{"formula": "AgCdO4P", "sg": "#82", "case": "on the lattice of NaCdPO4", "xc": "r²SCAN0", "theoretical minimum direct band gap [eV]": 4.617}
{"formula": "Al2CaCd2Se6", "sg": "#1", "case": "on the lattice of CaMg2Al2Se6", "xc": "DD-r²SCANH", "theoretical minimum direct band gap [eV]": 3.352}
{"formula": "Ag4TeS7", "sg": "P1", "case": "+3.6% biaxial strain in the (001) plane", "xc": "AM05", "theoretical minimum direct band gap [eV]": 1.316}
{"formula": "BeHgS2Se2Zn2", "sg": "#3", "case": "+3% shear strain between [001] and [010]", "xc": "LDA", "theoretical minimum direct band gap [eV]": 0.919}
{"formula": "hexagonal lithium peroxide", "case": "+1.6% biaxial strain in the (0001) plane", "xc": "DD-RSH-CAM", "theoretical minimum direct band gap [eV]": 7.044, "expt.": "unstrained LiO (P63/mmc): optical gap 3.0 eV (powder, 295 K, UV/Vis diffuse reflectance)"}
{"formula": "LuFCl2", "sg": "C2/c", "xc": "r²SCAN", "theoretical minimum direct band gap [eV]": 5.494}
{"formula": "Br6CsHgY", "sg": "#149", "case": "at 3 GPa", "xc": "evGW@r²SCAN", "theoretical minimum direct band gap [eV]": 4.526}
{"formula": "wurtzite-derived N3PZn2", "case": "-1% uniaxial strain along [100]", "xc": "HSE06", "theoretical minimum direct band gap [eV]": 4.955}
{"formula": "Ga2SeTe", "sg": "#187", "case": "+1.2% uniaxial strain along [11-20]", "xc": "DD-r²SCANH+SOC", "theoretical minimum direct band gap [eV]": 1.032, "expt.": "GaTe0.5Se0.5 (alloy, monoclinic, C2/m): band gap 1.8 eV (nanostructure, photoluminescence)"}
{"formula": "CdMg2O8Pt2Zn", "sg": "#44", "xc": "HSE06", "theoretical minimum direct band gap [eV]": 2.707}
{"formula": "Mg2STe", "sg": "#166", "xc": "GW (G0W0 from r²SCAN)", "theoretical minimum direct band gap [eV]": 2.401}
{"formula": "CdO6PtSn2", "sg": "#65", "case": "at 6 GPa", "xc": "HISS", "remark": "doubtful", "theoretical minimum direct band gap [eV]": 2.784}
{"formula": "Ca2AuP", "sg": "Fm-3m", "xc": "B3LYP", "theoretical minimum direct band gap [eV]": 1.201}
{"formula": "Bi2Ca2Sr", "sg": "#164", "xc": "EV93", "theoretical minimum direct band gap [eV]": 1.307}
{"formula": "GeIrV", "sg": "#216", "case": "on the lattice of VCoGe", "xc": "PBE0-1/3", "theoretical minimum direct band gap [eV]": 3.417}
{"formula": "AuSiAs", "sg": "R3m", "case": "+3% uniaxial strain along [11-20]", "xc": "DD-RSH-CAM", "theoretical minimum direct band gap [eV]": 1.866}
{"formula": "HgMg3S2Te2", "sg": "R3m", "xc": "M05-2X", "theoretical minimum direct band gap [eV]": 3.074}
{"formula": "Se5S3", "sg": "P1", "case": "at 2 GPa", "xc": "HSE06+D3", "theoretical minimum direct band gap [eV]": 2.465}
{"formula": "Br3Cl2In2Tl3", "sg": "#8", "case": "+2.4% biaxial strain in the (001) plane", "xc": "optB86b-vdW", "theoretical minimum direct band gap [eV]": 1.924}
{"formula": "AsCuNa2Se4", "sg": "#121", "case": "on the lattice of Na2CuAsS4", "xc": "HSE06", "theoretical minimum direct band gap [eV]": 1.240}
{"formula": "Cd2Br3Cl3", "sg": "C2", "xc": "DSH", "theoretical minimum direct band gap [eV]": 5.825}
{"formula": "SiC", "sg": "Imm2", "case": "at 4 GPa", "xc": "B3LYP", "theoretical minimum direct band gap [eV]": 3.184, "expt.": "SiC (3C, F-43m) at ambient pressure: smallest direct gap 6.0 eV (298 K)"}
{"formula": "AuS", "sg": "C2/m", "case": "-0.75% biaxial strain in the (100) plane", "xc": "r²SCAN+D3(BJ)", "theoretical minimum direct band gap [eV]": 1.370}
{"formula": "AgSSeY", "sg": "#166", "xc": "HSE06", "theoretical minimum direct band gap [eV]": 2.503, "reciprocal of the direction-averaged inverse hole effective mass [m_e]": 0.956}
{"formula": "sodium diselenide", "sg": "#64", "xc": "rMGGAC", "theoretical minimum direct band gap [eV]": 1.936}
{"formula": "AgAs2In3Te2", "sg": "#115", "xc": "HSE06", "theoretical minimum direct band gap [eV]": 0.436}
{"formula": "MgS2SeSn2", "sg": "#71", "case": "on the lattice of MgPb2S2Se", "xc": "HSE06", "theoretical minimum direct band gap [eV]": 1.267}
{"formula": "AgCuHfSe3", "sg": "#63", "xc": "HSE06", "theoretical minimum direct band gap [eV]": 0.988, "reciprocal of the direction-averaged inverse hole effective mass [m_e]": 0.369}
{"formula": "delafossite CuInO2", "sg": "R-3m", "xc": "evGW@r²SCAN", "theoretical minimum direct band gap [eV]": 2.846}
{"formula": "AlPtTa", "sg": "#216", "case": "-2.4% uniaxial strain along [110]", "xc": "M06-2X", "theoretical minimum direct band gap [eV]": 3.224}
{"formula": "NbO8Sc2Ta", "sg": "#3", "xc": "HSE06", "theoretical minimum direct band gap [eV]": 5.372, "G_Hill [GPa]": 78.12, "VRH-averaged elastic modulus E [GPa]": 206.1, "polycrystalline Poisson's ratio ν (Hill average)": 0.319, "vL (polycrystal) [km s⁻¹]": 7.074, "transverse sound velocity vt of the polycrystalline aggregate [km s⁻¹]": 3.648}
{"formula": "GaAl5P5As", "sg": "Cm", "xc": "mBJ", "theoretical minimum direct band gap [eV]": 2.565}